Computed values

formula  space group  case  functional  result  lab value
Ta2MnSe4  P-1  neutral Se vacancy (4-fold site), 28-atom cell  DFT (r2SCAN)  density of states N(E) averaged over approximately E<sub>F</sub> ± 0.4 eV 0.308 states/eV per atom; spin polarization near the Fermi level -7.54 %; total magnetic moment per cell 0.192 Bohr magnetons; largest atomic spin magnetic moment 4.186 Bohr magnetons  -
Ta<sub>5</sub>Nb<sub>5</sub>C<sub>2</sub>N<sub>3</sub>  P3m1  W<sub>Ta</sub> (site 1 of 5), 20% W  DFT-PBEsol  density of states N(E) averaged over approximately E<sub>F</sub> ± 0.4 eV 0.387 states/eV per atom  -
scandium indium carbide Sc<sub>2</sub>InC  R-3m  -  DFT (r2SCAN)  density of states N(E) averaged over approximately E<sub>F</sub> ± 0.4 eV 0.443 states/eV per atom  -
dicobalt boride  I4/mmm  -  HISS  density of states N(E) averaged over approximately E<sub>F</sub> ± 0.4 eV 0.273 states/eV per atom; spin polarization near the Fermi level 11.35 %; largest atomic spin magnetic moment 2.266 Bohr magnetons  Co2B (tetragonal CuAl2-type, I4/mcm): ordered moment 0.8 μB (for Co)
ScHfPd<sub>4</sub>Ga<sub>2</sub> intermetallic  P-6m2  Zr<sub>Hf</sub>, 1 in 4  hybrid DFT (HSE06)  density of states N(E) averaged over approximately E<sub>F</sub> ± 0.4 eV 0.452 states/eV per atom  -
Si<sub>5</sub>C  P-6m2  O<sub>C</sub>, 16.7% O  GFN1-xTB (tight binding)  density of states N(E) averaged over approximately E<sub>F</sub> ± 0.4 eV 0.191 states/eV per atom  -
ZrPd<sub>14</sub>In intermetallic  P4/mmm  V<sub>Pd</sub> (q = 0) (site 5 of 5), 32-atom cell  hybrid DFT (HSE06)  density of states N(E) averaged over approximately E<sub>F</sub> ± 0.4 eV 0.593 states/eV per atom  -
Ta<sub>2</sub>NbWCo<sub>8</sub> intermetallic  P3m1  -  DFT-PBEsol  density of states N(E) averaged over approximately E<sub>F</sub> ± 0.4 eV 1.467 states/eV per atom; largest atomic spin magnetic moment 0.000 Bohr magnetons  -
Rh2NiSn  Fm-3m  Pd substituting for Rh, 1 in 16  DFT-PBEsol  density of states N(E) averaged over approximately E<sub>F</sub> ± 0.4 eV 1.234 states/eV per atom; total magnetic moment per cell 6.822 Bohr magnetons; largest atomic spin magnetic moment 0.559 Bohr magnetons  -
Pt<sub>2</sub>Cu<sub>3</sub>Zn<sub>3</sub> intermetallic  Pmmm  V<sub>Zn</sub> (q = 0) (site 2 of 3), 32-atom cell  hybrid DFT (HSE06)  density of states N(E) averaged over approximately E<sub>F</sub> ± 0.4 eV 0.223 states/eV per atom  -
MgLaPt<sub>4</sub>Al<sub>2</sub> intermetallic  R-3m  -  hybrid DFT (HSE06)  density of states N(E) averaged over approximately E<sub>F</sub> ± 0.4 eV 0.314 states/eV per atom  -
Y6CSe5  C2/m  neutral C interstitial, 36-atom cell  DFT (r2SCAN)  density of states N(E) averaged over approximately E<sub>F</sub> ± 0.4 eV 0.363 states/eV per atom  -